Computed values

With PBEsol, we obtain for Hg₃Zn₃STe₅ in P3m1, trigonal a mean atomic volume of 29.7 Å3/atom.
Experiment gives LaMg3 (Fm-3m) a volume of 26.16 Å³/atom (diffraction). Calculations on D03 LaMg₃ with SevenNet-0 (machine-learned potential) yield a mean atomic volume of 26.3 Å3/atom.